Calculated properties

With PBE0, we obtain for YInO₃ (R3c, No. 161) a band gap by PBE0 of 4.94 eV. Experimentally, YInO3 (P63cm) has a band gap of 3.8 eV (powder, diffuse reflectance edge).

With HSE06, we obtain for RuBi₄I₂ (I4/m, No. 87) a theoretical band gap of 1.08 eV.

Calculations on CsBiMo₂O₈ (P-3m1, No. 164) with G0W0@r2SCAN yield a theoretical excess of the least direct gap over the band gap by G0W0, before the exciton of 0.06 eV.

With r2SCAN, we obtain for K₂YScO₄ (P2/c, No. 13) a density of 3.86 g/cm³, an energy above competing phases of 16 meV/atom and a cohesive energy of 5.66 eV/atom.

Calculations on YAlGeO₅ (Pbam, No. 55) with r2SCAN yield a mean electron mass of 0.52 m_e.

Calculations on SrSiHF₇ (P1, No. 1) with r2SCAN yield a density of 3.11 g/cm³, an energy above competing phases of 39 meV/atom and a cohesive energy of 4.83 eV/atom.

With HSE06, we obtain for Sr(N₃)Cl (P2₁/m, No. 11) a theoretical least direct gap of 5.78 eV.

Calculations on Mo2O6·H2O (Cc) with r2SCAN yield an energy of formation of -1.75 eV/atom.

Calculations on skutterudite LaOs₄P₁₂ with PBEsol, quasi-harmonic to first order yield a mean linear thermal expansion at 300 K by PBEsol of 6.0 10⁻⁶/K, a mean linear thermal expansion from 300 to 1000 K by PBEsol of 7.0 10⁻⁶/K, a mean Grüneisen parameter at 300 K by PBEsol of 1.46 and a thermal pressure coefficient at 300 K by PBEsol of 3.35 MPa/K.

With r2SCAN+rVV10, we obtain for GeO2 (Ama2) a theoretical band gap of 4.42 eV. Experimentally, GeO2 (rutile, P42/mnm) has a band gap of 4.68 eV (10 K, optical absorption).

Calculations on NaPd6TlB2 (P6/mmm) with r2SCAN yield a volume of 14.9 Å³/atom.

Calculations on Na₃LuTiO₅ (C2, No. 5) with HSE06 yield a net moment of 0.00 μB/atom.

Calculations on LiBaCd₃P₃ (R3m, No. 160) with r2SCAN+rVV10 yield a theoretical band gap of 1.13 eV.

Calculations on AuSb₈ (P-3m1, No. 164) with r2SCAN yield a mean absorption of a small sphere in water from 700 to 1350 nm of 1.6 μm² per μm³ and a mean absorption of a small sphere in water from 400 to 700 nm of 6.0 μm² per μm³.

With r2SCAN, we obtain for InSe (C2/m, No. 12) an energy of formation of -0.65 eV/atom. Experimentally, InSe (phase not stated) has a formation enthalpy of -28 kcal/mol (298 K).

Calculations on TiSnO₄ (Pm, No. 6) with r2SCAN yield an energy of formation of -2.56 eV/atom.